| compound | space group | functional | remark | K0 [GPa] | experiment |
|---|---|---|---|---|---|
| scheelite-type BaMoO4 | I41/a | DFT (PBEsol) | - | 63 | bulk modulus 56 GPa (scheelite, high-pressure synchrotron powder X-ray diffraction) |
| AlCuRh2 | P4/mmm | PET-OMat-S (machine-learned potential) | - | 188 | - |
| CHfZr | P3m1 | PET-OMAD-S (machine-learned potential) | - | 122 | - |
| MgCdO2 | R3m | SevenNet-0 (machine-learned potential) | - | 95 | - |
| YPd5Ga | P4/mmm | PET-OMAD-S (machine-learned potential) | - | 138 | - |
| CaZrP2O8 | P-3m1 | DFT (PBEsol) | - | 86 | - |
| CaLaAgS3 | P21/m | PET-OMat-S (machine-learned potential) | - | 54 | - |
| La2PdTe | R-3m | DFT (PBEsol) | - | 60 | - |
| AgLuO | P4/nmm | HSE06 hybrid DFT | - | 74 | - |
| Ca4In | I4/m | DFT-LDA | - | 24 | - |
| CuTi5 | Cmmm | PET-MAD-S 1.6 (machine-learned potential) | - | 97 | - |
| ordered W0.5Mo0.5SSe | P-6m2 | HSE06+D3(BJ) | - | 74 | - |
| BaO6S2 | R3 | SevenNet-0+D3(BJ) (machine-learned potential) | - | 10 | - |
| Al2GeMgN4 | I-42m | PET-OMAD-S (machine-learned potential) | - | 175 | - |
| IrLiS2 | P-3m1 | DFT (PBEsol) | - | 80 | - |
| Au2InLaO4 | P-3m1 | DFT (PBEsol) | - | 112 | - |
| CVZr | I-42d | PET-MAD-S 1.6 (machine-learned potential) | doubtful: the cell is unstable against strain in DFT | 177 | - |
| CuGaNiSr | R3m | MACE-MPA-0 (machine-learned potential) | - | 50 | - |
| ZrMoPt4 | Pmmm | PET-MAD-S 1.6 (machine-learned potential) | - | 207 | - |
| CrZr5 | Cmmm | DFT (PBEsol) | doubtful: it relaxed to a cell whose proportions differ from the given one's by over 8% | 105 | - |
| ordered ZnS0.8Te0.2 | I-4 | SevenNet-l3i5 (machine-learned potential) | - | 63 | - |
| PtTa | P4/nmm | EAM (force field) | doubtful: it relaxed to a cell whose proportions differ from the given one's by over 8% | 191 | - |
| B2GaNSb2 | P3m1 | r2SCAN meta-GGA | - | 104 | - |
| MgPbSeTe | R3m | PET-OMAD-S (machine-learned potential) | - | 49 | - |